Relaxed structures from a DFT study of interstitial Ni in HfSiO4 (I41/amd)

They can include metastable forms and reference structures, such as a clean host or a free molecule. Learned potentials proposed many of the starting structures, and made any amorphous part.

A periodic cell (Hf16NiO64Si16, charge -2), relaxed in DD-RSH-CAM with forces of up to 0.16 eV/Å left:
97
Lattice="6.5812 -6.5812 5.9708 6.5812 6.5812 5.9708 -6.5812 -6.5812 5.9708" pbc="T T T"
Ni 1.425 -0.167 2.32
O -1.192 -1.713 2.654
O 1.386 -2.065 2.781
Si 0.089 -1.513 3.66
Hf 3.237 1.685 3.791
O 3.41 -2.847 4.151
O 3.317 -0.425 4.175
O -0.021 -2.768 4.803
O 0.014 -0.415 4.886
Hf -0.035 -4.853 5.207
Si 3.336 -1.646 5.223
O 4.363 -4.786 5.53
O -4.53 -4.979 5.622
O 2.015 -4.922 5.648
O -2.127 -4.933 5.658
O 2.099 1.629 5.718
O 4.498 1.652 5.654
O 2.124 -1.665 6.288
O 4.525 -1.641 6.316
Si -3.353 -4.955 6.724
Si 3.253 -4.919 6.69
Hf 6.6 -1.712 6.748
Hf 0.011 -1.622 6.675
Hf 6.562 5.074 6.728
O 5.939 -6.04 6.829
Si 3.318 1.641 6.752
O -0.029 -6.124 7.138
O 6.636 -3.781 7.139
O -0.023 -3.716 7.128
O 6.55 2.847 7.092
O 6.581 0.428 7.154
O -3.276 -6.181 7.791
O 3.263 -6.138 7.755
O -3.318 -3.749 7.796
O 3.29 -3.731 7.783
O 3.328 0.431 7.817
O 3.302 2.85 7.814
Hf -3.21 -8.336 8.205
Hf 3.333 -8.229 8.204
Si 6.65 -5.154 8.165
Si -0.012 -4.92 8.213
Hf 3.304 -1.656 8.204
Si 6.565 1.669 8.19
O -1.148 -8.218 8.63
O 1.247 -8.214 8.638
O 1.229 -1.663 8.597
O -1.198 -1.643 8.613
O 5.389 -1.647 8.633
O 7.8 -1.633 8.656
O 5.395 -4.95 9.28
O -1.215 -4.919 9.287
O 1.214 -4.933 9.263
O 5.366 1.676 9.286
O 7.774 1.671 9.268
O 7.779 -4.571 9.501
Si 0.044 -8.208 9.715
Hf 3.348 -4.947 9.671
Si 0.023 -1.662 9.672
Si 6.582 -1.609 9.719
Hf 3.268 1.638 9.72
Hf 9.846 1.661 9.687
O 3.281 -9.442 10.133
O 3.317 -7.034 10.112
O 3.314 -2.864 10.103
O 9.913 -2.823 10.122
O 3.302 -0.458 10.125
O 9.875 -0.419 10.128
O 0.013 -2.869 10.727
O 0.052 -0.444 10.714
O 0.011 -9.413 10.785
O 0.027 -7.007 10.783
O 6.513 -2.76 10.842
O 6.579 -0.376 10.762
Hf -0.097 -11.513 11.198
Si 3.298 -8.234 11.194
Hf 0.006 -4.913 11.198
Hf 6.6 -4.878 11.174
Si 3.295 -1.67 11.191
Si 9.869 -1.627 11.197
O 2.095 -4.957 11.6
O 4.499 -4.958 11.593
O 2.092 -8.233 12.27
O 4.487 -8.236 12.28
O 2.094 -1.704 12.253
O 4.503 -1.662 12.266
O 11.052 -1.67 12.275
O 8.654 -1.641 12.254
Si 3.301 -4.987 12.663
Hf 6.588 -1.613 12.691
O 6.585 -6.138 13.128
O 6.578 -3.708 13.114
O 3.282 -6.182 13.744
O 3.354 -3.797 13.746
Hf 3.305 -8.245 14.183
Si 6.586 -4.926 14.176
O 5.37 -4.937 15.24
O 7.801 -4.916 15.229

A periodic cell (Hf16NiO64Si16, charge -3, net moment 1 μB), relaxed in DD-RSH-CAM with forces of up to 0.15 eV/Å left:
97
Lattice="6.5812 -6.5812 5.9708 6.5812 6.5812 5.9708 -6.5812 -6.5812 5.9708" pbc="T T T"
Ni 1.758 0.188 1.898
O -1.206 -1.648 2.652
O 1.203 -1.63 2.653
Si -0.006 -1.622 3.73
Hf 3.289 1.623 3.657
O 3.302 -2.861 4.162
O 3.438 -0.454 4.201
O -0.007 -2.836 4.801
O 0.009 -0.427 4.806
Hf -0.059 -4.943 5.245
Si 3.313 -1.665 5.237
O -4.503 -4.798 5.521
O -2.148 -5 5.575
O 2.063 -4.902 5.619
O 4.467 -4.922 5.626
O 2.057 1.58 5.705
O 4.516 1.588 5.771
O 2.081 -1.662 6.287
O 4.49 -1.702 6.343
Si 3.26 -4.947 6.692
Hf -0.025 -1.691 6.715
Hf 6.577 -1.668 6.729
Hf 6.571 4.909 6.672
Si -3.302 -5.131 6.827
Si 3.268 1.603 6.752
O 6.455 -6.156 7.028
O 0.149 -6.172 7.067
O -0.191 -3.792 7.124
O 6.562 -3.738 7.131
O 6.567 2.84 7.149
O 6.599 0.406 7.172
O -3.293 -3.69 7.735
O 3.267 -6.166 7.754
O 3.237 -3.758 7.788
O 3.252 0.4 7.834
O 3.261 2.833 7.807
O -2.057 -5.792 7.938
Hf 3.306 -8.253 8.199
Hf -3.152 -8.165 8.212
Si -0.374 -5.053 8.203
Hf 3.277 -1.663 8.222
Si 6.565 1.631 8.215
Si 6.687 -4.919 8.263
O -1.101 -8.252 8.608
O 1.182 -1.715 8.599
O 5.357 -1.653 8.635
O 7.762 -1.662 8.634
O -1.221 -1.65 8.628
O 1.267 -8.249 8.658
O 1.05 -5.05 9.23
O 5.364 -4.992 9.25
O 5.357 1.641 9.276
O 7.77 1.664 9.283
O 7.682 -4.459 9.517
O -1.193 -4.558 9.561
Si 0.057 -8.228 9.715
Hf 3.205 -4.965 9.652
Si -0.009 -1.661 9.688
Si 6.556 -1.643 9.708
Hf 9.847 1.657 9.686
Hf 3.255 1.644 9.761
O 3.334 -9.406 10.094
O 3.283 -7.019 10.111
O 3.309 -2.884 10.091
O 9.844 -2.827 10.103
O 3.23 -0.491 10.121
O 9.855 -0.422 10.133
O 0.014 -0.427 10.716
O 6.591 -0.411 10.737
O 0 -9.429 10.781
O -0.023 -7.034 10.791
O 0.032 -2.802 10.82
O 6.451 -2.769 10.855
Hf 0.025 -11.511 11.185
Si 3.289 -8.227 11.186
Hf -0.027 -4.914 11.192
Hf 6.556 -4.89 11.2
Si 3.261 -1.693 11.196
Si 9.856 -1.647 11.178
O 2.069 -4.943 11.581
O 4.463 -4.94 11.598
O 2.072 -8.221 12.243
O 2.039 -1.849 12.205
O 4.493 -8.203 12.252
O 8.659 -1.673 12.26
O 11.063 -1.671 12.252
O 4.478 -1.632 12.265
Si 3.265 -4.942 12.677
Hf 6.59 -1.616 12.677
O 6.534 -6.183 13.124
O 6.559 -3.747 13.103
O 3.257 -6.159 13.743
O 3.274 -3.75 13.763
Hf 3.271 -8.29 14.172
Si 6.547 -4.959 14.167
O 5.35 -4.931 15.246
O 7.758 -4.945 15.216

A periodic cell (Hf16NiO64Si16, charge -4), relaxed in DD-RSH-CAM with forces of up to 0.16 eV/Å left:
97
Lattice="6.5812 -6.5812 5.9708 6.5812 6.5812 5.9708 -6.5812 -6.5812 5.9708" pbc="T T T"
Ni 1.77 0.212 1.913
O 1.22 -1.648 2.632
O -1.2 -1.632 2.659
Hf 3.195 1.644 3.622
Si 0.016 -1.587 3.718
O 3.289 -2.858 4.162
O 3.379 -0.438 4.171
O 0.003 -2.817 4.789
O 0.025 -0.42 4.832
Hf -0.069 -4.931 5.242
Si 3.303 -1.65 5.215
O -4.495 -4.844 5.546
O -2.154 -5.035 5.58
O 2.05 -4.903 5.626
O 4.449 -4.901 5.612
O 2.065 1.569 5.709
O 4.531 1.58 5.795
O 2.084 -1.657 6.285
O 4.486 -1.682 6.324
Si 3.257 -4.948 6.688
Hf -0.021 -1.685 6.704
Hf 6.579 -1.695 6.734
Hf 6.602 4.951 6.659
Si -3.318 -5.225 6.844
Si 3.276 1.599 6.756
O 6.374 -6.182 6.944
O 0.14 -6.163 7.069
O -0.212 -3.792 7.119
O 6.563 2.838 7.142
O 6.589 -3.754 7.156
O 6.605 0.397 7.175
O -3.296 -3.715 7.725
O 3.27 -6.165 7.755
O 3.248 -3.762 7.784
O 3.251 0.398 7.842
O 3.257 2.832 7.808
O -2.061 -5.812 7.947
Hf -3.185 -8.138 8.149
Hf 3.318 -8.259 8.197
Si -0.393 -5.05 8.215
Hf 3.28 -1.669 8.212
Si 6.565 1.633 8.206
Si 6.823 -4.943 8.335
O -1.111 -8.256 8.611
O -1.221 -1.651 8.612
O 1.188 -1.747 8.582
O 5.362 -1.649 8.627
O 7.767 -1.644 8.647
O 1.267 -8.25 8.663
O 1.034 -5.039 9.232
O 5.412 -4.992 9.284
O 5.355 1.644 9.274
O 7.768 1.673 9.279
O -1.224 -4.558 9.565
O 7.68 -4.222 9.609
Si 0.049 -8.235 9.719
Hf 3.252 -4.969 9.651
Si -0.006 -1.676 9.668
Si 6.553 -1.64 9.716
Hf 9.849 1.669 9.685
Hf 3.251 1.629 9.774
O 3.332 -9.419 10.103
O 3.291 -7.029 10.109
O 3.349 -2.891 10.069
O 9.875 -2.813 10.101
O 3.213 -0.508 10.115
O 9.86 -0.411 10.14
O 0.05 -0.431 10.669
O 6.601 -0.391 10.729
O 0 -9.435 10.79
O -0.027 -7.038 10.791
O 0.008 -2.803 10.807
O 6.365 -2.721 10.9
Hf 0.018 -11.533 11.225
Si 3.288 -8.233 11.185
Hf -0.035 -4.907 11.187
Hf 6.561 -4.853 11.203
Si 3.259 -1.712 11.189
Si 9.863 -1.638 11.181
O 2.079 -4.956 11.567
O 4.465 -4.942 11.604
O 2.073 -8.229 12.244
O 2.043 -1.997 12.164
O 4.491 -8.207 12.25
O 8.655 -1.675 12.254
O 11.059 -1.676 12.261
O 4.471 -1.62 12.264
Si 3.26 -4.947 12.677
Hf 6.581 -1.601 12.691
O 6.545 -6.184 13.141
O 6.567 -3.744 13.113
O 3.252 -6.167 13.74
O 3.289 -3.755 13.764
Hf 3.272 -8.308 14.167
Si 6.554 -4.957 14.18
O 5.351 -4.933 15.249
O 7.769 -4.932 15.224

A periodic cell (Hf16NiO64Si16, charge +4), relaxed in HSE06 with forces of up to 0.26 eV/Å left:
97
Lattice="6.5812 -6.5812 5.9708 6.5812 6.5812 5.9708 -6.5812 -6.5812 5.9708" pbc="T T T"
Ni 1.643 0.138 1.499
O -1.176 -1.689 2.628
O 1.285 -1.349 2.628
Si 0 -1.555 3.735
Hf 3.41 1.672 3.784
O 3.35 -0.444 4.141
O 3.314 -2.873 4.18
O 0.105 -2.812 4.739
O -0.017 -0.359 4.815
Hf 0.027 -4.919 5.198
Si 3.303 -1.633 5.252
O -2.124 -4.87 5.535
O 2.061 1.639 5.535
O 4.469 -4.978 5.65
O 4.509 1.675 5.633
O 2.065 -4.941 5.663
O -4.638 -5.191 6.151
O 2.083 -1.629 6.309
O 4.511 -1.638 6.321
Hf 6.386 4.779 6.617
Si -3.124 -4.863 6.745
Hf 0.007 -1.643 6.725
Hf 6.579 -1.633 6.736
Si 3.25 1.654 6.658
Si 3.265 -4.93 6.75
O -0.049 -6.137 7.111
O -0.016 -3.722 7.105
O 6.404 -3.737 7.088
O 6.593 0.424 7.121
O 6.656 2.842 7.126
O 6.437 -6.218 7.178
O 3.263 0.452 7.746
O 3.252 2.864 7.741
O -3.151 -6.218 7.76
O 3.336 -6.137 7.827
O 3.302 -3.722 7.834
O -3.118 -3.736 7.851
Hf 3.269 -8.204 8.231
Si 0.021 -4.93 8.188
Si 6.41 -4.863 8.194
Hf 3.278 -1.644 8.212
Si 6.621 1.621 8.197
Hf -3.1 -8.384 8.322
O 1.243 -8.195 8.624
O 7.773 -1.701 8.619
O -1.225 -1.639 8.618
O 1.203 -1.63 8.629
O -1.141 -8.257 8.652
O 5.345 -1.661 8.655
O 7.925 -5.191 8.788
O 5.396 1.665 9.241
O -1.182 -4.977 9.288
O 1.221 -4.94 9.275
O 7.802 1.621 9.3
O 5.41 -4.869 9.404
Hf 3.369 1.664 9.547
Si 0.076 -8.235 9.729
Hf 3.259 -4.92 9.741
Si 6.57 -1.664 9.714
Si -0.017 -1.633 9.687
Hf 9.842 1.597 9.734
O 3.246 -9.472 10.119
O 3.311 -7.021 10.127
O 9.814 -2.873 10.121
O 3.304 -0.36 10.123
O 9.84 -0.449 10.112
O 3.182 -2.812 10.199
O 0.053 -9.455 10.788
O 0.027 -7.03 10.797
O -0.029 -2.873 10.759
O 6.622 -2.89 10.791
O -0.064 -0.444 10.798
O 6.557 -0.441 10.782
Hf -0.123 -11.49 11.153
Si 3.298 -8.245 11.196
Hf 0.026 -4.986 11.174
Si 9.792 -1.654 11.18
Si 3.286 -1.555 11.204
Hf 6.498 -4.919 11.363
O 2.065 -4.96 11.61
O 4.471 -4.916 11.668
O 2.094 -8.282 12.29
O 4.522 -8.242 12.254
O 4.462 -1.689 12.31
O 11.008 -1.676 12.257
O 8.625 -1.613 12.286
O 2.001 -1.349 12.311
Si 3.246 -4.961 12.712
Hf 6.598 -1.622 12.681
O 6.605 -6.13 13.164
O 6.615 -3.717 13.168
O 3.274 -6.157 13.788
O 3.211 -3.739 13.783
Hf 3.29 -8.214 14.17
Si 6.617 -4.927 14.251
O 5.359 -4.906 15.276
O 7.806 -4.942 15.374

A periodic cell (Hf16NiO64Si16), relaxed in HSE06 with forces of up to 0.16 eV/Å left:
97
Lattice="6.5812 -6.5812 5.9708 6.5812 6.5812 5.9708 -6.5812 -6.5812 5.9708" pbc="T T T"
O 1.217 -1.664 2.642
O -1.204 -1.729 2.658
Si 0.02 -1.669 3.733
Hf 3.301 1.633 3.723
O 3.26 -2.837 4.112
O 3.303 -0.431 4.153
O 0.026 -2.871 4.817
O 0.008 -0.441 4.787
Hf 0.045 -4.946 5.238
Si 3.3 -1.653 5.219
O 4.506 -4.732 5.509
O -4.48 -4.951 5.635
O -2.049 -4.954 5.646
O 2.129 -4.951 5.641
O 2.105 1.627 5.638
O 4.525 1.634 5.645
O 2.094 -1.66 6.303
O 4.518 -1.666 6.29
Si -3.269 -4.948 6.714
Si 3.38 -4.93 6.703
Hf 0.017 -1.655 6.714
Hf 6.596 -1.654 6.72
Si 3.312 1.608 6.717
Hf 6.633 4.859 6.696
O 0.026 -6.156 7.144
O 6.698 -6.147 7.149
O 0.033 -3.733 7.139
O 6.604 -3.715 7.12
O 6.597 0.411 7.139
O 6.621 2.82 7.126
Ni 4.864 -6.424 7.505
O -3.28 -6.159 7.791
O 3.059 -6.17 7.821
O -3.273 -3.733 7.785
O 3.314 -3.736 7.811
O 3.317 0.397 7.791
O 3.286 2.803 7.814
Hf 3.246 -8.315 8.242
Hf -3.283 -8.233 8.21
Si 0.02 -4.942 8.218
Si 6.575 -4.885 8.235
Hf 3.312 -1.676 8.211
Si 6.601 1.619 8.217
O 1.199 -8.253 8.628
O -1.213 -8.236 8.63
O -1.191 -1.66 8.626
O 5.39 -1.658 8.634
O 1.231 -1.646 8.631
O 7.813 -1.65 8.634
O -1.201 -4.944 9.284
O 1.214 -4.927 9.314
O 7.811 -4.928 9.286
O 5.387 1.635 9.286
O 7.808 1.631 9.296
O 5.422 -4.782 9.392
Si -0.006 -8.234 9.704
Hf 3.297 -4.943 9.721
Si 0.017 -1.651 9.703
Si 6.603 -1.647 9.711
Hf 3.321 1.61 9.714
Hf 9.89 1.651 9.698
O 3.288 -9.465 10.135
O 3.316 -7.038 10.123
O 3.298 -2.875 10.128
O 9.874 -2.874 10.103
O 3.316 -0.452 10.12
O 9.914 -0.447 10.148
O 0.029 -9.445 10.773
O 0.006 -7.024 10.779
O 0.034 -2.872 10.774
O 6.626 -2.841 10.808
O -0.002 -0.448 10.794
O 6.601 -0.43 10.783
Hf 0.022 -11.507 11.165
Si 3.308 -8.243 11.205
Hf 0.014 -4.957 11.194
Hf 6.605 -4.93 11.203
Si 3.319 -1.661 11.196
Si 9.885 -1.681 11.198
O 2.098 -4.959 11.612
O 4.52 -4.966 11.636
O 2.094 -8.235 12.277
O 4.522 -8.247 12.276
O 11.105 -1.786 12.267
O 2.107 -1.661 12.268
O 4.526 -1.659 12.273
O 8.679 -1.684 12.28
Si 3.305 -4.959 12.697
Hf 6.597 -1.649 12.686
O 6.622 -6.164 13.095
O 6.612 -3.736 13.105
O 3.297 -6.167 13.775
O 3.299 -3.737 13.76
Hf 3.309 -8.238 14.187
Si 6.612 -4.956 14.17
O 5.396 -4.962 15.227
O 7.813 -4.956 15.262

A periodic cell (Hf16NiO64Si16, charge +1, net moment 1 μB), relaxed in HSE06 with forces of up to 0.22 eV/Å left:
97
Lattice="6.5812 -6.5812 5.9708 6.5812 6.5812 5.9708 -6.5812 -6.5812 5.9708" pbc="T T T"
Ni 1.665 0.154 1.71
O -1.211 -1.666 2.645
O 1.218 -1.737 2.669
Si -0.01 -1.664 3.736
Hf 3.342 1.678 3.751
O 3.297 -0.428 4.127
O 3.326 -2.854 4.162
O -0.011 -2.856 4.824
O -0.004 -0.424 4.781
Hf 0.012 -4.931 5.225
Si 3.294 -1.626 5.228
O -4.482 -4.906 5.639
O -2.054 -4.862 5.599
O 2.08 -4.927 5.644
O 4.497 -4.918 5.633
O 2.078 1.651 5.607
O 4.497 1.661 5.639
O 2.075 -1.631 6.293
O 4.503 -1.612 6.303
Si -3.232 -4.868 6.69
Si 3.291 -4.917 6.722
Hf 0.001 -1.644 6.721
Hf 6.579 -1.62 6.709
Si 3.274 1.657 6.709
Hf 6.502 4.87 6.693
O -0.013 -6.141 7.135
O 0.005 -3.714 7.142
O 6.538 -3.689 7.109
O 6.585 0.439 7.127
O 6.575 2.844 7.116
O 6.392 -6.119 7.158
O -3.04 -6.119 7.764
O 3.305 -6.13 7.797
O -3.272 -3.704 7.806
O 3.291 -3.703 7.798
O 3.275 0.449 7.787
O 3.274 2.872 7.782
Hf 3.283 -8.205 8.214
Si 0.005 -4.928 8.209
Si 6.472 -4.847 8.211
Hf 3.285 -1.627 8.21
Si 6.583 1.641 8.209
Hf -3.202 -8.301 8.252
O -1.176 -8.243 8.627
O 1.23 -8.207 8.623
O -1.215 -1.632 8.634
O 1.209 -1.62 8.629
O 5.363 -1.647 8.633
O 7.787 -1.636 8.617
O 7.792 -4.989 9.179
O -1.194 -4.904 9.306
O 1.212 -4.933 9.289
O 5.34 -4.846 9.336
O 5.371 1.651 9.272
O 7.793 1.653 9.286
Si 0.031 -8.217 9.705
Hf 3.263 -4.914 9.711
Si 0 -1.624 9.704
Si 6.581 -1.644 9.701
Hf 9.867 1.64 9.719
Hf 3.294 1.671 9.685
O 3.289 -9.415 10.107
O 3.298 -6.993 10.122
O 3.236 -2.833 10.143
O 9.854 -2.849 10.12
O 3.314 -0.405 10.126
O 9.864 -0.425 10.119
O 0.017 -9.428 10.773
O 0.005 -7.003 10.774
O 6.616 -2.865 10.768
O 0.003 -2.845 10.783
O -0.007 -0.424 10.799
O 6.57 -0.435 10.782
Hf -0.02 -11.489 11.163
Si 3.293 -8.209 11.193
Hf 0.004 -4.941 11.187
Hf 6.567 -4.939 11.215
Si 3.288 -1.612 11.204
Si 9.846 -1.635 11.189
O 2.074 -4.927 11.619
O 4.497 -4.931 11.627
O 2.08 -8.216 12.269
O 4.503 -8.213 12.273
O 4.502 -1.691 12.275
O 11.059 -1.654 12.263
O 8.649 -1.624 12.272
O 2.07 -1.528 12.303
Si 3.286 -4.944 12.693
Hf 6.592 -1.636 12.683
O 6.578 -6.138 13.095
O 6.588 -3.721 13.099
O 3.283 -6.146 13.773
O 3.285 -3.735 13.773
Hf 3.289 -8.209 14.177
Si 6.582 -4.931 14.177
O 5.368 -4.926 15.253
O 7.786 -4.932 15.261

A periodic cell (Hf16NiO64Si16), relaxed in DD-RSH-CAM with forces of up to 0.20 eV/Å left:
97
Lattice="6.5812 -6.5812 5.9708 6.5812 6.5812 5.9708 -6.5812 -6.5812 5.9708" pbc="T T T"
O 1.211 -1.669 2.647
O -1.195 -1.745 2.663
Si 0.017 -1.673 3.734
Hf 3.296 1.633 3.72
O 3.271 -2.828 4.118
O 3.306 -0.439 4.154
O 0.032 -2.864 4.82
O 0.001 -0.451 4.785
Hf 0.04 -4.945 5.24
Si 3.301 -1.65 5.22
O 4.491 -4.763 5.505
O -4.472 -4.951 5.634
O -2.061 -4.951 5.647
O 2.129 -4.942 5.648
O 2.112 1.626 5.639
O 4.516 1.636 5.648
O 2.102 -1.654 6.3
O 4.51 -1.664 6.291
Si -3.272 -4.948 6.714
Si 3.375 -4.921 6.7
Hf 0.017 -1.658 6.713
Hf 6.598 -1.657 6.719
Si 3.309 1.611 6.716
Hf 6.633 4.855 6.699
O 0.024 -6.15 7.145
O 6.704 -6.143 7.149
O 0.027 -3.742 7.144
O 6.606 -3.726 7.124
O 6.592 0.416 7.142
O 6.622 2.809 7.126
Ni 4.906 -6.386 7.5
O -3.278 -6.153 7.788
O 3.12 -6.158 7.809
O -3.277 -3.742 7.784
O 3.309 -3.738 7.806
O 3.317 0.41 7.791
O 3.282 2.801 7.809
Hf 3.257 -8.314 8.239
Hf -3.28 -8.234 8.214
Si 0.019 -4.945 8.217
Si 6.563 -4.891 8.237
Hf 3.309 -1.669 8.21
Si 6.599 1.618 8.217
O 1.201 -8.252 8.631
O -1.201 -8.237 8.63
O -1.186 -1.663 8.63
O 5.395 -1.663 8.638
O 1.222 -1.646 8.632
O 7.802 -1.649 8.633
O -1.193 -4.947 9.285
O 1.21 -4.937 9.307
O 7.798 -4.93 9.284
O 5.391 1.637 9.283
O 7.796 1.629 9.294
O 5.427 -4.776 9.406
Si -0.001 -8.238 9.703
Hf 3.297 -4.938 9.73
Si 0.016 -1.654 9.703
Si 6.602 -1.647 9.711
Hf 3.316 1.614 9.716
Hf 9.886 1.651 9.698
O 3.285 -9.454 10.133
O 3.321 -7.045 10.12
O 3.295 -2.865 10.131
O 9.87 -2.867 10.104
O 3.315 -0.459 10.124
O 9.908 -0.458 10.145
O 0.025 -9.44 10.769
O 0.007 -7.036 10.776
O 0.037 -2.867 10.773
O 6.63 -2.829 10.809
O 0 -0.459 10.79
O 6.598 -0.437 10.78
Hf 0.023 -11.509 11.166
Si 3.308 -8.24 11.203
Hf 0.013 -4.962 11.191
Hf 6.603 -4.931 11.203
Si 3.318 -1.66 11.197
Si 9.886 -1.681 11.197
O 2.104 -4.959 11.615
O 4.508 -4.961 11.641
O 2.101 -8.231 12.271
O 4.513 -8.247 12.273
O 11.096 -1.772 12.262
O 2.113 -1.664 12.268
O 4.518 -1.66 12.27
O 8.69 -1.679 12.281
Si 3.301 -4.958 12.701
Hf 6.597 -1.651 12.687
O 6.616 -6.159 13.098
O 6.612 -3.744 13.106
O 3.295 -6.16 13.774
O 3.296 -3.743 13.761
Hf 3.305 -8.24 14.183
Si 6.609 -4.956 14.169
O 5.402 -4.959 15.226
O 7.804 -4.958 15.258

A periodic cell (Hf16NiO64Si16), relaxed in DD-RSH-CAM with forces of up to 0.18 eV/Å left:
97
Lattice="6.5812 -6.5812 5.9708 6.5812 6.5812 5.9708 -6.5812 -6.5812 5.9708" pbc="T T T"
O 1.205 -1.68 2.643
O -1.206 -1.671 2.656
Si 0.013 -1.663 3.731
Hf 3.296 1.637 3.725
O 3.258 -2.821 4.109
O 3.302 -0.434 4.154
O 0.015 -2.862 4.81
O 0.011 -0.448 4.788
Hf 0.061 -4.947 5.243
Si 3.297 -1.649 5.218
O 4.5 -4.728 5.475
O -2.053 -4.952 5.647
O -4.464 -4.948 5.627
O 2.111 1.625 5.639
O 2.148 -4.951 5.653
O 4.518 1.636 5.652
O 2.097 -1.654 6.297
O 4.506 -1.67 6.289
Si -3.267 -4.946 6.713
Si 3.409 -4.935 6.715
Hf 0.019 -1.657 6.715
Hf 6.593 -1.658 6.721
Si 3.308 1.608 6.717
Hf 6.659 4.848 6.684
O 0.026 -6.152 7.147
O 6.746 -6.158 7.149
O 0.031 -3.741 7.142
O 6.624 -3.725 7.114
O 6.596 0.417 7.142
O 6.617 2.815 7.133
Ni 4.903 -6.429 7.517
O -3.28 -6.151 7.788
O 3.059 -6.19 7.838
O -3.275 -3.741 7.786
O 3.28 -3.742 7.816
O 3.316 0.405 7.79
O 3.287 2.802 7.807
Hf -3.281 -8.233 8.214
Si 0.018 -4.944 8.218
Si 6.575 -4.891 8.222
Hf 3.308 -1.68 8.206
Si 6.601 1.616 8.22
Hf 3.213 -8.323 8.252
O 1.184 -8.264 8.634
O -1.211 -8.234 8.632
O -1.187 -1.66 8.63
O 5.396 -1.667 8.634
O 1.223 -1.645 8.632
O 7.804 -1.649 8.635
O -1.197 -4.946 9.283
O 1.199 -4.933 9.32
O 7.801 -4.919 9.286
O 5.393 1.637 9.283
O 7.799 1.63 9.297
O 5.43 -4.815 9.392
Si -0.016 -8.238 9.707
Hf 3.281 -4.938 9.726
Si 0.017 -1.652 9.701
Si 6.602 -1.647 9.709
Hf 3.325 1.608 9.714
Hf 9.893 1.659 9.699
O 3.285 -9.456 10.135
O 3.312 -7.045 10.132
O 3.303 -2.868 10.131
O 9.887 -2.864 10.115
O 3.318 -0.462 10.122
O 9.903 -0.453 10.144
O 0.022 -9.439 10.771
O 0.001 -7.034 10.778
O 0.033 -2.866 10.774
O 6.619 -2.833 10.803
O 0.003 -0.455 10.788
O 6.6 -0.438 10.78
Hf 0.026 -11.504 11.156
Si 3.305 -8.244 11.21
Hf 0.006 -4.962 11.192
Hf 6.604 -4.928 11.204
Si 3.326 -1.663 11.194
Si 9.887 -1.671 11.201
O 2.1 -4.957 11.616
O 4.507 -4.963 11.634
O 2.098 -8.233 12.278
O 4.514 -8.248 12.275
O 2.12 -1.669 12.264
O 4.522 -1.657 12.269
O 8.684 -1.696 12.279
O 11.1 -1.719 12.275
Si 3.303 -4.957 12.698
Hf 6.594 -1.653 12.682
O 6.621 -6.161 13.093
O 6.613 -3.743 13.102
O 3.298 -6.161 13.769
O 3.298 -3.742 13.758
Hf 3.306 -8.237 14.191
Si 6.616 -4.956 14.163
O 5.409 -4.965 15.216
O 7.81 -4.956 15.256

A periodic cell (Hf16NiO64Si16, charge +1, atomic moments summing to 1 μB), relaxed in r2SCAN with forces of up to 0.25 eV/Å left:
97
Lattice="6.5812 -6.5812 5.9708 6.5812 6.5812 5.9708 -6.5812 -6.5812 5.9708" pbc="T T T"
O 1.217 -1.665 2.642
O -1.221 -1.737 2.667
Si 0.012 -1.664 3.737
Hf 3.315 1.668 3.742
O 3.288 -2.836 4.13
O 3.283 -0.405 4.149
O 0.015 -2.861 4.827
O 0.006 -0.419 4.783
Hf -0.006 -4.931 5.226
Si 3.288 -1.628 5.222
O -4.5 -4.92 5.633
O -2.074 -4.927 5.642
O 2.056 -4.868 5.601
O 4.488 -4.888 5.616
O 4.512 1.654 5.647
O 2.079 1.649 5.654
O 2.074 -1.634 6.305
O 4.506 -1.637 6.301
Si -3.289 -4.917 6.724
Si 3.248 -4.871 6.69
Hf 0 -1.642 6.721
Hf 6.584 -1.62 6.707
Si 3.295 1.636 6.724
Hf 6.659 4.874 6.696
O 0.013 -6.147 7.133
O -0.002 -3.708 7.14
O 6.625 -3.683 7.105
O 6.578 0.434 7.127
O 6.589 2.85 7.115
O 6.75 -6.124 7.155
Ni 4.899 -6.433 7.686
O -3.305 -6.136 7.8
O 3.032 -6.127 7.772
O -3.29 -3.697 7.801
O 3.273 -3.7 7.809
O 3.3 0.428 7.804
O 3.297 2.85 7.805
Hf -3.282 -8.207 8.213
Si -0.006 -4.928 8.208
Si 6.687 -4.845 8.209
Hf 3.29 -1.629 8.209
Si 6.581 1.642 8.211
Hf 3.203 -8.301 8.258
O -1.235 -8.206 8.622
O 1.18 -8.242 8.625
O -1.214 -1.621 8.626
O 1.22 -1.633 8.631
O 5.37 -1.635 8.614
O 7.804 -1.645 8.631
O 5.359 -4.999 9.175
O -1.218 -4.932 9.291
O 1.196 -4.903 9.31
O 7.824 -4.848 9.335
O 5.365 1.652 9.289
O 7.799 1.652 9.275
Si -0.032 -8.216 9.705
Hf 3.237 -4.904 9.726
Si 0 -1.622 9.704
Si 6.581 -1.645 9.701
Hf 3.296 1.639 9.717
Hf 9.872 1.672 9.682
O 3.255 -9.441 10.132
O 3.28 -7.004 10.1
O 3.306 -2.856 10.118
O 9.927 -2.838 10.143
O 3.3 -0.42 10.118
O 9.849 -0.398 10.123
O -0.015 -9.433 10.773
O -0.006 -6.996 10.775
O 6.545 -2.874 10.768
O -0.003 -2.847 10.788
O 0.007 -0.417 10.801
O 6.593 -0.432 10.786
Hf 0.022 -11.487 11.156
Si 3.287 -8.207 11.201
Hf -0.005 -4.94 11.189
Hf 6.597 -4.942 11.217
Si 3.316 -1.636 11.19
Si 9.872 -1.608 11.203
O 2.078 -4.919 11.607
O 4.511 -4.93 11.574
O 2.073 -8.195 12.278
O 4.512 -8.215 12.267
O 2.097 -1.652 12.265
O 8.654 -1.691 12.277
O 4.519 -1.626 12.273
O 11.095 -1.516 12.308
Si 3.309 -4.924 12.677
Hf 6.571 -1.64 12.685
O 6.588 -6.143 13.092
O 6.578 -3.717 13.094
O 3.306 -6.137 13.757
O 3.306 -3.705 13.752
Hf 3.296 -8.206 14.182
Si 6.584 -4.931 14.176
O 5.374 -4.931 15.259
O 7.802 -4.926 15.256
